First-principles data

DFT (PBE) predicts that GaScMgC2 (P-4m2) has a V/N of 15.1 Å3/atom.

GW (G0W0@LDA) gives GeSiC2 (P-4m2) (-0.75% biaxial strain in the (001) plane) a calculated minimum direct energy gap of 2.718 eV.

DFT (PBEsol) gives RuWO4 (Cmmm) (-1% biaxial strain in the (010) plane) a V/N of 10.5 Å3/atom.

SevenNet-0 (machine-learned potential) gives HfZrNb2O8 (P-4m2) a formation energy per atom of -2.86 eV per atom.

DFT (PBE) predicts that 2H-silicon carbide (remark: without LO-TO splitting) has an ω_max(Γ) of 824 1/cm. Experiment gives SiC (3-layer polytype, F-43m) a highest zone-centre phonon of 795 cm⁻¹ (Raman).

PBE+D3 predicts that Cd2SeTe (P3m1) (+0.8% biaxial strain in the (0001) plane) has a minimum optical phonon frequency ω_min at the Γ point (imaginary modes negative) of 25.35 1/cm.

SevenNet-l3i5 (machine-learned potential) gives Y2AsPS8 (I-4m2) a stiffness matrix element C44 of 14.40 GPa, a Poisson's ratio (Hill) of 0.338, a longitudinal acoustic velocity (polycrystalline average) of 4.208 km s⁻¹, an aggregate shear-wave velocity VS of 2.080 km s⁻¹ and a θD from the mean sound velocity of 236.1 K.

MACE-MPA-0 (machine-learned potential) predicts that V2WNbO8 (P2/m) (+0.75% uniaxial strain along [100]) (remark: doubtful: it relaxed to a cell whose proportions differ from the given one's by over 8%) has a strain energy of 0.219 meV per atom and a uniaxial stress (tension positive) of 0.807 GPa.

HSE06@PBE predicts that HfGeO4 (hafnium germanate) (P-4m2) has a calculated minimum direct energy gap of 2.409 eV.

r2SCAN meta-GGA gives alpha-ThSi2-type LaSi2 (I41/amd) a unit-cell edge length a of 4.371 Å, a length of lattice vector c of 13.69 Å, a density of 4.954 g/cc, a mean nearest-neighbour distance of 2.603 Å, a minimum distance from Si to its nearest neighbors of 2.333 Å and a longest Si–X distance (X = first-shell neighbor) of 2.442 Å. In experiments on it, a = 4.281, c = 13.75 Å (α-ThSi2 type) and the density is 5.14 g/cm³ (tetragonal, theoretical density).

DFT (PBEsol) gives cubic LAO (+2.25% shear strain between [001] and [110]) a calculated minimum direct energy gap of 3.419 eV. In the lab, unstrained LaAlO3 (perovskite, R-3c) shows a band gap of 5.6 eV.

DFT (PBE) gives SnPb2CGe2 (P3m1) a unit-cell edge length a of 3.662 Å, a length of lattice vector c of 13.27 Å, a density of 7.437 g/cc and a mean nearest-neighbour distance of 2.562 Å.

PBE+D3 predicts that Sn2Cs2Cl3Br3 (P-4m2) (+3.6% uniaxial strain along [100]) has a strain energy of 6.671 meV per atom and a uniaxial stress (tension positive) of 1.525 GPa.

r2SCAN meta-GGA predicts that WVSi4 (Cmmm) (+0.5% uniaxial strain along [100]) has an electronic DOS in a window of about ±0.2 eV centered on the Fermi energy of 0.306 states/eV per atom, a strain energy of 0.433 meV per atom and a uniaxial stress (tension positive) of 2.183 GPa.

DFT (PBEsol) gives Cr3TiO6 (R3) a V/N of 9.5 Å3/atom.

r2SCAN meta-GGA predicts that Rh2VO6 (P42/mnm) has a largest single-site spin moment (m_max) of 0.840 μB.

PET-MAD-S 1.6 (machine-learned potential) predicts that Ga2LiNaTe4 (P-421m) (remark: doubtful: it relaxed to a cell whose proportions differ from the given one's by over 8%) has a bulk modulus of 26 GPa.

LDA (VWN) gives PtSnTe4 (C2/m) a calculated band-gap energy of 0.00 eV.

PBEsol+D3(BJ) gives ZnCdTe2 (P3m1) a V/N of 30.5 Å3/atom.

PET-OMat-S (machine-learned potential) predicts that In2Ni9Nb (P4/mmm) has a formation energy per atom of -0.16 eV per atom.

PBE+D4 gives CdMgSe2 (P3m1) (+1.5% biaxial strain in the (11-20) plane, other dimensions held) a calculated band-gap energy of 1.19 eV.

optB88-vdW gives TaPI (P-6m2) an electronic DOS in a window of about ±0.4 eV centered on the Fermi energy of 0.583 states/eV per atom.

DFT (PBE) predicts that Ti2LaKO6 (Amm2) (on the lattice of KLaHf2O6) has a mh* (harmonic average over directions) of 1.465 m0.

RPBE predicts that BiNiO3 (R3c) (no spin) has a V/N of 12.1 Å3/atom.

DFT (PBE) predicts that rock-salt InN (Fm-3m) (remark: without LO-TO splitting) has an ω_max(Γ) of 250 1/cm. As measured, InN (F-43m) has a highest zone-centre phonon of 457 cm⁻¹ (film, Raman scattering).

PBEsol+D3(BJ) predicts that Cs2SiSe3 (C2/m) (remark: doubtful: the differences between the cells may be largely numerical noise or rounding) has a conduction-band effective mass of 1.22 m0.

SCAN gives SnLiMg (F-43m) an electronic DOS in a window of about ±0.2 eV centered on the Fermi energy of 0.406 states/eV per atom and an average Fermi velocity of 8.871 10⁵ m/s.

PET-OMat-S (machine-learned potential) gives CrWV2N2 (P4mm) a V/N of 10.5 Å3/atom.

LDA+U gives SnTiSr2O6 (Amm2) a conduction-band effective mass of 0.45 m0.

GW (G0W0@PBE) predicts that GaS (gallium(II) sulfide) (P-6m2) has a calculated band-gap energy of 2.29 eV. Measurements on GaS (phase not stated) find a band gap of 2.5 eV (indirect, bulk).

RPBE predicts that MoWV2S8 (P-6m2) has a calculated band-gap energy of 0.00 eV.

DFT (PBE) predicts that WGe2 (tungsten digermanide) (I4/mmm) (at 3 GPa) has an electronic DOS in a window of about ±0.2 eV centered on the Fermi energy of 0.301 states/eV per atom and an average Fermi velocity of 4.690 10⁵ m/s.